Computed values

orthorhombic Sc₂Ni₃Ga₅ [Cmc2₁, #36], (151) surface plane, ISPIN = 1 by r2SCAN meta-GGA -> surface formation energy 1.6 J m⁻²
trigonal strontium nickel niobate (Sr₃NiNb₂O₉) [P-3m1, #164] by PBEsol+DMFT at 600 K, paramagnetic -> largest instantaneous local magnetic moment along one axis from DMFT 1.89 μ_B, largest persistent on-site moment along one axis in the paramagnetic DMFT solution 1.84 μ_B, paramagnetic DMFT band gap 2.7 eV
orthorhombic HfV₂O₆ [Pbcn, #60] by HSE06 hybrid DFT (remark: the magnetic order is undecided) -> maximum local magnetic moment 0.75 μ_B, saturation magnetization 0.26 T, min(E_non-FM) − E_FM 0.0 meV per magnetic atom
wurtzite-stannite copper cadmium germanium sulfide [Pmn2₁, #31] by HSE06 hybrid DFT -> calculated E_g (direct) 1.68 eV; vs lab value: band gap = 2.04 eV (powder, external quantum efficiency edge)
cubic TiFeCoGe [F-43m, #216] by r2SCAN meta-GGA -> compression modulus 183 GPa
monoclinic Ag₂MgSiSe₃S [Pc, #7] by r2SCAN meta-GGA -> V/N 24 A^3/atom
β-GaO(OH) [Pmn21] by HSE06 hybrid DFT -> calculated band gap 5.2 eV; vs lab value: GaO(OH) (α, Pnma): optical gap = 5.27 eV (direct allowed transition, sol-gel dip-coated film on quartz, UV-VIS absorption)
tetragonal titanium diantimonide (TiSb₂) [I4/mcm, #140], (112) surface plane by r2SCAN meta-GGA -> vacuum work function 4.5 eV
orthorhombic Ag₂CdGeS₄ [Pmn2₁, #31] by r2SCAN+rVV10 -> density 4.85 g/cm³, energy above the convex hull of competing phases -9 meV per atom, cohesion energy 3.42 eV atom⁻¹; vs lab value: density = 4.8334 g/cm³ (orthorhombic, Pmn2_1, X-ray density)
hexagonal ZrTi₂ [P6/mmm, #191] by r2SCAN+DMFT at 600 K with a fixed double counting, paramagnetic -> paramagnetic DMFT band gap 0.0 eV, DMFT quasiparticle mass enhancement m*/m_b 1.17
GaHf3N2 [P-6m2] by r2SCAN meta-GGA -> compression modulus 197 GPa
monoclinic SiSeS [P2₁/c, #14] by HSE06+D3 -> calculated band gap 3.4 eV
monoclinic CdSiS₃ [Pc, #7] by r2SCAN meta-GGA -> heat of formation -0.7 eV atom⁻¹
rhombohedral bismuth arsenide (BiAs) [R3m, #160] by r2SCAN+rVV10 -> heat of formation 0.0 eV atom⁻¹
monoclinic ZrCrMn [Pm, #6], (101) surface plane by r2SCAN meta-GGA -> surface formation energy 2.0 J m⁻²
hexagonal Ti₃Co₂Ga₃ [P6₃/mcm, #193] by DFT (PBEsol) -> density 7.06 g/cm³, energy above the convex hull of competing phases 146 meV per atom, total DOS at the Fermi energy 1.42 per eV per atom